Computed values

[r2SCAN meta-GGA] CaCu2In (Pmma, orthorhombic): calculated density = 6.12 g/cm^3, ΔE vs. competing phases = 28 meV atom⁻¹, E_coh = 3.35 eV/atom, total DOS at the Fermi energy = 0.39 per eV per atom
[r2SCAN meta-GGA] Ca3Ag4Ga4 (Immm, orthorhombic), no spin: formation enthalpy = -0.3 eV/atom
[HSE06 hybrid DFT] Sc2VO5 (P1): theoretical band gap = 1.5 eV
[r2SCAN+rVV10] Y4AuTe3 (R-3m, rhombohedral): formation enthalpy = -1.4 eV/atom
[HSE06 hybrid DFT] CdZn3Se4 (P-43m, cubic): formation enthalpy = -0.8 eV/atom
[G0W0@r2SCAN (with r2SCAN's spin-orbit coupling added)] NaAlTe2 (I4/mcm, tetragonal): theoretical G0W0+SOC direct band gap = 2.68 eV, theoretical difference between the direct and fundamental band gaps (G0W0+SOC) = 0.12 eV
[r2SCAN+U] In3VO6 (Ia-3, cubic): formation enthalpy = -2.1 eV/atom
[HSE06 with spin-orbit coupling] MgHg4Te5 (I-4, tetragonal): E_g,dir − E_g (HSE06+SOC) = 0.00 eV, decrease in the HSE06 bandgap on including SOC = 0.30 eV
[r2SCAN+U] CuNiGeO4 (Imma, orthorhombic): calculated density = 6.00 g/cm^3, ΔE vs. competing phases = 52 meV atom⁻¹
[r2SCAN meta-GGA] Y2ZnSi (P21/m, monoclinic): volume per atom = 23 Å3/atom
[r2SCAN meta-GGA] Cu2MgSnTe4 (I-42m, tetragonal): aa component of the lattice thermal conductivity tensor at room temperature (BTE with r2SCAN force constants) = 6.44 W/m·K, lattice thermal conductivity along the b axis at room temperature (BTE, r2SCAN) = 6.44 W/m·K, c-axis lattice thermal conductivity at room temperature from the Boltzmann transport equation with r2SCAN = 5.32 W/m·K, mean free path above which phonons carry half of the heat at room temperature (Boltzmann transport, r²SCAN) = 112.5 nm, isotope-pure κ_ph at room temperature, averaged over directions (BTE, r2SCAN) = 6.17 W/m·K, Γ_4ph/Γ_total of heat-carrying phonons at room temperature (r2SCAN, BTE) = 17.7 %
[the Boltzmann equation for a metal (on r2SCAN's electron-phonon coupling, with PBEsol's spin-orbit correction)] Hf2ZnN (Cmcm, orthorhombic): electron λ_mfp (300 K, r2SCAN, any SOC correction applied) = 3.6 nm, ρ_ph(300 K) from r2SCAN with any SOC correction = 65.40 μΩ-cm, electrical resistivity of a square nanowire 8 nm wide at room temperature (r2SCAN, with any SOC correction) = 50.2 μΩ-cm, Drude scattering time τ at room temperature = 6.6 fs, maximum-to-minimum directional resistivity ratio from r2SCAN with any spin-orbit coupling correction = 2.26, electrical resistivity due to phonon scattering at room temperature in the direction of highest conductivity (r²SCAN plus any spin-orbit coupling correction) = 42.13 μΩ-cm
[r2SCAN meta-GGA] Ge2Se3 (R-3m, rhombohedral): shear modulus G = 11 GPa, Young modulus = 28 GPa [experiment: Ge2Se3 (amorphous): shear modulus 8.86 GPa (glass, listed for glass transition range)]
[r2SCAN+D4] Bi2GeTe4(0001) surface (R-3m, rhombohedral): IP = 5.4 eV
[HSE06+D3] Bi2OTe2 (P4/nmm): theoretical band gap = 0.8 eV
[r2SCAN+rVV10] Rh7Ir2 (P-31m), (10-10) surface: E_vac − E_F = 4.8 eV
[r2SCAN meta-GGA] Ba2ZnWO6 (Fm-3m, cubic): volume per atom = 13 Å3/atom [experiment: volume 13.37 Å³/atom (diffraction)]
[r2SCAN+rVV10] rhombohedral perovskite BiAlO3: aa component of the lattice thermal conductivity tensor at room temperature (BTE with r2SCAN force constants) = 4.91 W/m·K, lattice thermal conductivity along the b axis at room temperature (BTE, r2SCAN) = 4.91 W/m·K, c-axis lattice thermal conductivity at room temperature from the Boltzmann transport equation with r2SCAN = 5.30 W/m·K, mean free path above which phonons carry half of the heat at room temperature (Boltzmann transport, r²SCAN) = 42.7 nm, isotope-pure κ_ph at room temperature, averaged over directions (BTE, r2SCAN) = 5.04 W/m·K, Γ_4ph/Γ_total of heat-carrying phonons at room temperature (r2SCAN, BTE) = 12.8 %
[HSE06 hybrid DFT] Sc2Ti2O7 (Fd-3m): net magnetization = 0.0 μB/atom
[r2SCAN, with independent particles] FeSb3 (Im-3): thin-film extinction coefficient (k) at λ = 248 nm = 2.97, Re(ñ) of the film at 248 nm = 1.48
[r2SCAN's bands fitted to HSE06's (with spin-orbit coupling)] Cd2TeSe (R3m, rhombohedral): band-gap energy of the bands employed, from HSE06 with spin-orbit coupling (SOC) = 0.75 eV
[HSE06 hybrid DFT] Ga3AlO6 (P-1, triclinic): volume per atom = 10 Å3/atom
[r2SCANh] Al2GeO5 (Cmcm, orthorhombic): volume per atom = 10 Å3/atom
[HSE06 hybrid DFT] AgAsS (Pnma, orthorhombic): theoretical band gap = 0.6 eV
[r2SCAN+U] dehydrated dioptase (CuSiO3): volume per atom = 16 Å3/atom [experiment: volume 15.50 Å³/atom (diffraction)]
[r2SCAN meta-GGA] W2NiB2 (Immm, orthorhombic): net magnetization = 0.0 μB/atom
[r2SCAN+U+rVV10] Fe2Mo3O12 (Pbcn, orthorhombic): calculated density = 3.60 g/cm^3, ΔE vs. competing phases = 23 meV atom⁻¹
[r2SCAN+U] V3O7(OH) (P21/m, monoclinic): net magnetization = 0.0 μB/atom
[r2SCAN meta-GGA] Mn3Fe3Ga2 (P-6m2, hexagonal): volume per atom = 13 Å3/atom
[r2SCAN+rVV10] Ga2SbS4 (P4/nnc): calculated density = 3.96 g/cm^3, ΔE vs. competing phases = 0 meV atom⁻¹, E_coh = 3.68 eV/atom
[r2SCAN meta-GGA] Y3Cu2Ga9 (Immm): calculated density = 6.81 g/cm^3, ΔE vs. competing phases = 18 meV atom⁻¹, E_coh = 3.80 eV/atom, total DOS at the Fermi energy = 0.37 per eV per atom
[r2SCAN meta-GGA] Ta6AlC4 (Cmcm, orthorhombic): net magnetization = 0.0 μB/atom